Computed values

InCu [No. 194]; HSE03 (remark: without LO-TO splitting); highest zone-center phonon 240 cm-1
LaPbSbO6 [P312], +2% biaxial strain in the (11-20) plane, other dimensions held; PBEsol+D3; calculated smallest direct gap 2.160 eV
cubic trihafnium tetranitride [No. 220]; DFT (r2SCAN); lowest optical phonon at the zone centre (negative if imaginary) 91.38 cm⁻¹
LuSbO4 [Cmmm]; vdW-DF-cx; electron effective mass 0.25 m_e
BaIn2H2 [No. 164]; mBEEF; formation energy -0.45 eV/atom
ordered Al0.5In0.5O [No. 107]; hybrid DFT (HSE06); calculated smallest direct gap 3.528 eV
CaAg2SiSe3S [No. 1]; TM (remark: doubtful: it relaxed to a cell whose proportions differ from the given one's by over 8%); volume 22.8 Å³/atom
Pd3In [No. 194]; DFT (r2SCAN); calculated band gap 0.00 eV
NiCN2 (nickel cyanamide) [No. 63]; DFT (r2SCAN); largest spin moment on one atom 1.519 μB
LaAuO2 [No. 166]; MACE-MPA-0 (machine-learned potential); volume 19.6 Å³/atom
Mg2CdZnSe4 [No. 8], +0.8% biaxial strain in the (001) plane; DFT (r2SCAN); energy relative to the unstrained cell 0.732 meV/atom; mean in-plane stress, positive in tension 0.559 GPa
rock-salt CdS [Fm-3m], +0.5% biaxial strain in the (110) plane; DFT-LDA (remark: without LO-TO splitting); highest zone-center phonon 146 cm-1 [experiment: CdS (F-43m): highest zone-centre phonon 246 cm⁻¹ (film, 4.1 nm, 100 K, in situ resonant Raman)]
K2PbSnSb2 [No. 156]; DFT-LDA (remark: without LO-TO splitting); highest zone-center phonon 177 cm-1
Cu3VS3Se [R3m], +0.75% uniaxial strain along [11-20]; hybrid DFT (HSE06); calculated smallest direct gap 2.305 eV; energy relative to the unstrained cell 0.181 meV/atom; uniaxial stress, positive in tension 0.382 GPa
Ag2P [No. 225]; r2SCAN-L; density of states within about 0.4 eV of the Fermi level 0.463 states/eV per atom
Ga5P3Se3 [No. 25]; DFT (PBEsol) (remark: doubtful); mean electronic relative permittivity 9.604; mean lattice thermal conductivity at 300 K 9.067 W/(m K); mean lattice thermal conductivity at 300 K with a single isotope of each element 9.495 W/(m K); long-wavelength refractive index (mean over directions) 3.099